{"formula": "C4Si2Ta3Ti3", "sg": "#156", "case": "vanadium substituting for tantalum (site 3 of 3), 1-in-12 replacement", "xc": "PET-OMAD-S (machine-learned potential)", "ΔE_sub [eV]": 0.59}
{"formula": "C15 HfZn2", "case": "neutral hafnium vacancy defect, supercell of 24 atoms", "xc": "revTPSS", "remark": "doubtful", "electronic DOS in a window of about ±0.4 eV centered on the Fermi energy [states/eV per atom]": 0.708}
{"formula": "LaY", "sg": "#156", "case": "potassium substituting for lanthanum (site 1 of 2), doped with 4.17% potassium", "xc": "r2SCAN meta-GGA", "a [Å]": 3.702, "unit cell dimension c [Å]": 11.94, "avg. dopant–NN distance (12 neighbors) [Å]": 3.849, "atomic volume change ΔΩ/Ω0 [%]": 0.735}
{"formula": "(010)-oriented CHf2N surface", "sg": "#12", "case": "thickness t = 6.5 Å", "xc": "GGA-PBE", "nearest-neighbor distance averaged over all atoms [Å]": 2.146, "distance between the top and bottom atomic planes of the slab [Å]": 4.853, "shortest nearest-neighbor distance [Å]": 2.114}
{"formula": "L12 Pt3V", "case": "iron substituting for vanadium, 1-in-8 replacement", "xc": "MACE-MPA-0 (machine-learned potential)", "ΔE_sub [eV]": 0.67}
{"formula": "SnO2", "sg": "P3221", "case": "(0001) surface, 10.6 Å film", "xc": "GGA-PBE", "electron affinity (EA) [eV]": 5.69, "expt.": "SnO2 (P42/mnm): electron affinity = 4.8 eV"}
{"formula": "(110)-oriented zincblende MgSe surface", "case": "thickness t = 10.5 Å", "xc": "GGA-PBE", "surface energy σ [J/m^2]": 0.45}
{"formula": "RuW", "sg": "#187", "case": "neutral ruthenium-on-tungsten antisite, 36-atom host supercell, Ru-rich regime", "xc": "GGA-PBEsol", "E_form [eV]": -0.44}
{"formula": "ordered Sc0.5In0.5N", "sg": "#166", "case": "neutral nitrogen vacancy defect, 28-atom supercell under -2% (0001) biaxial strain ({111} of the parent cubic lattice)", "xc": "GGA-PBEsol", "mean outward relaxation of the nearest neighbours around the defect [Å]": 0.017, "maximum host-atom displacement [Å]": 0.106}
{"formula": "ordered Sn1.5Ge0.5C", "sg": "#156", "case": "boron substituting for carbon (site 1 of 4), doped with 25% boron", "xc": "MS2", "electronic DOS in a window of about ±0.4 eV centered on the Fermi energy [states/eV per atom]": 0.171}
{"formula": "wurtzite GaP", "sg": "P63mc", "case": "(11-20) surface, 7.7 Å film", "xc": "HSE06@PBE", "ionization potential [eV]": 5.97, "expt.": "GaP (F-43m): ionisation energy = 6.05 eV"}
{"formula": "(001)-oriented Ni surface", "case": "thickness t = 5.3 Å", "xc": "GGA-PBEsol", "remark": "doubtful: it includes the strain energy of another functional's geometry", "surface energy σ [J/m^2]": 2.60, "expt.": "Ni (Fm-3m): mean surface energy = 2.28 J/m² (solid-vapor surface)"}
{"formula": "B2Fe", "sg": "#62", "xc": "MACE-MPA-0 (machine-learned potential)", "enthalpy of formation [eV per atom]": -0.24}
{"formula": "InN2OP", "sg": "#8", "xc": "revPBE", "enthalpy of formation [eV per atom]": -0.40}
{"formula": "V2W3", "sg": "#12", "xc": "PET-OMat-S (machine-learned potential)", "enthalpy of formation [eV per atom]": -0.06}
{"formula": "Pb2SeTe", "sg": "R-3m", "case": "(11-20) surface, 6.6 Å film", "xc": "GGA-PBE", "work function φ [eV]": 4.35}
{"formula": "(010)-oriented As2STe2 surface", "sg": "#12", "case": "thickness t = 5.8 Å", "xc": "GGA-PBE", "nearest-neighbor distance averaged over all atoms [Å]": 2.456, "distance between the top and bottom atomic planes of the slab [Å]": 4.268, "shortest nearest-neighbor distance [Å]": 2.240}
{"formula": "LaLuN2", "sg": "P4/mmm", "case": "(110) surface, 12.4 Å film", "xc": "GGA-PBEsol", "remark": "doubtful: the k-points may have missed a band edge, or a crossing of bands", "electron affinity (EA) [eV]": 2.26}
{"formula": "quartz (O2Si)", "sg": "#152", "case": "neutral silicon vacancy defect, 27-atom host supercell, Si-rich regime", "xc": "PET-OMat-S (machine-learned potential)", "E_form [eV]": 15.89}
{"formula": "ordered Sc0.8In0.2N", "sg": "#87", "xc": "PET-OMat-S (machine-learned potential)", "lowest optical phonon frequency at Γ (imaginary shown as negative) [cm^-1]": 165.3}
{"formula": "Fe3Mn2Ni7", "sg": "#69", "case": "silver substituting for nickel (next to 4 Fe, 4 Mn and 4 Ni), doped with 7.14% silver", "xc": "r2SCAN meta-GGA", "a [Å]": 5.238, "b lattice parameter [Å]": 6.874, "unit cell dimension c [Å]": 15.75, "avg. dopant–NN distance (12 neighbors) [Å]": 2.632, "atomic volume change ΔΩ/Ω0 [%]": 2.741}
{"formula": "orthorhombic GeS", "case": "2D slab, N = 2 layers", "xc": "TPSS", "ionization potential [eV]": 4.94, "expt.": "GeS (orthorhombic (GeS-type, Pnma)): ionisation energy = 5.7 eV (photoemission)"}
{"formula": "AuO4Re", "sg": "#88", "xc": "GGA-PBEsol", "density [g/cc]": 9.124, "nearest-neighbor distance averaged over all atoms [Å]": 1.866, "a [Å]": 5.456, "unit cell dimension c [Å]": 10.94, "mean bond length at the Au site for 8-fold coordination [Å]": 2.531}
{"formula": "(11-20)-oriented CaGeSi surface", "sg": "#160", "case": "thickness t = 7.8 Å", "xc": "r2SCAN meta-GGA", "surface energy σ [J/m^2]": 1.04}
{"formula": "Au2O3", "sg": "Fdd2", "case": "(010) surface, 6.5 Å film", "xc": "PW91", "remark": "doubtful: the gap is so narrow that the bands may be crossed or inverted", "calculated direct band gap [eV]": 0.123}
{"formula": "C2SiTa", "sg": "#156", "case": "niobium substituting for tantalum (site 1 of 2), +1.5% biaxial strain in the (0001) plane (indexed on the ordered cell), 1 in 8", "xc": "GGA-PBE", "electronic DOS in a window of about ±0.4 eV centered on the Fermi energy [states/eV per atom]": 0.244}
{"formula": "2H-Se2W", "sg": "#194", "case": "neutral selenium interstitial, 24-atom host supercell, W-rich regime", "xc": "PBE+D3(BJ)", "E_form [eV]": 4.73}
{"formula": "AlAsGaSb", "sg": "#25", "xc": "GGA-PBE", "largest normal-mode wavenumber at the simulation cell's Brillouin-zone center [cm^-1]": 334.5, "ΔH_mix relative to Al2SbAs (P-4m2) and Ga2SbAs (P-4m2) [meV atom⁻¹]": 3.739}
{"formula": "C15 Al2Ca", "xc": "GGA-PBE", "electronic DOS in a window of about ±0.4 eV centered on the Fermi energy [states/eV per atom]": 0.513}
{"formula": "CuPt-ordered InAlP2", "sg": "R3m", "case": "(11-20) surface, 4.0 Å film", "xc": "GGA-PBE", "ionization potential [eV]": 5.75}
{"formula": "HNa2", "sg": "#164", "case": "neutral hydrogen interstitial, supercell of 27 atoms", "xc": "optB88-vdW", "electronic DOS in a window of about ±0.4 eV centered on the Fermi energy [states/eV per atom]": 0.173}
{"formula": "GePd3Si2TaTi2", "sg": "#6", "xc": "r2SCAN meta-GGA", "V/N [Å3/atom]": 15.1}